DFT results

(100) baddeleyite-type TiO2 surface, outermost layer O, subsurface Ti, from the bulk band edges
functional: r²SCAN
electron affinity (EA): 5.3 eV
measured: TiO2 (phase not stated): electron affinity = 4.1 eV

(110) Cu2 Ga2 S1 Se3 surface in C2, outermost layer Cu, subsurface Se, from the bulk band edges
functional: r²SCAN
electron affinity (EA): 4.2 eV

TlPrMo2O8 in P4/nnc, (201) surface, ending in O (out of Mo2O2) over O, half a plane of Mo2O2, O, TlPrO2, O, O, Mo2O (out of Mo2O2) and O, from the bulk band edges
functional: r²SCAN
remark: 4f levels left out
electron affinity (EA): 4.0 eV

(001) H2 O2 P1 Rb1 surface in Pnma, outermost layer 2 H, subsurface Rb, from the bulk band edges
functional: r²SCAN
electron affinity (EA): 0.1 eV

(010) As4 Ca3 Si2 surface in P2_1/c, outermost layer Ca2As, subsurface As, from the bulk band edges
functional: r²SCAN
electron affinity (EA): 3.3 eV

(10-14) 57R-SiC surface in R3m, outermost layer Si (out of Si2C), subsurface a half-occupied layer of C, Si (out of SiC2), C, a half-occupied layer of Si4C4, Si, SiC, C (out of SiC), Si (out of SiC), C, Si3C4 (out of Si4C4) and Si, from the bulk band edges
functional: HSE06
electron affinity (EA): 3.3 eV
measured: SiC (4H, P63mc): electron affinity = 3.6 eV (300 K)

(11-1) Au2 Mg1 O4 Pt1 surface in P2/m, outermost layer 2 O, subsurface MgPtAu2, from the bulk band edges
functional: r²SCAN
electron affinity (EA): 5.1 eV

Cu2Al2Te3S in C2, (11-1) surface, ending in Cu over Te, from the bulk band edges
functional: HSE06
electron affinity (EA): 3.7 eV

(0001) 1T-ZrSe2 surface, outermost layer Se, subsurface Zr, from the bulk band edges
functional: HSE06
electron affinity (EA): 5.1 eV
measured: ZrSe2 (P-3m1): electron affinity = 5.02 eV ((001) face, photoemission threshold minus known band gap)

(110) C1 Cs1 N7 surface in P2_12_12_1, outermost layer N, subsurface N (out of CsN), 2 N (out of CN4), 2 N (out of 3 N), C, CsN, N (out of 3 N), CN2 (out of CN4), Cs (out of CsN), N and N, from the bulk band edges
functional: HSE06
electron affinity (EA): 1.9 eV

(010) As2 Cs4 Mn1 S8 surface in P-1, outermost layer Cs, subsurface S, from the bulk band edges
functional: HSE06
electron affinity (EA): 1.8 eV

TmFeO3 in Pnma, (001) surface, ending in 2 O over O, from the bulk band edges
functional: r2SCAN+U
remark: 4f levels left out
electron affinity (EA): 3.3 eV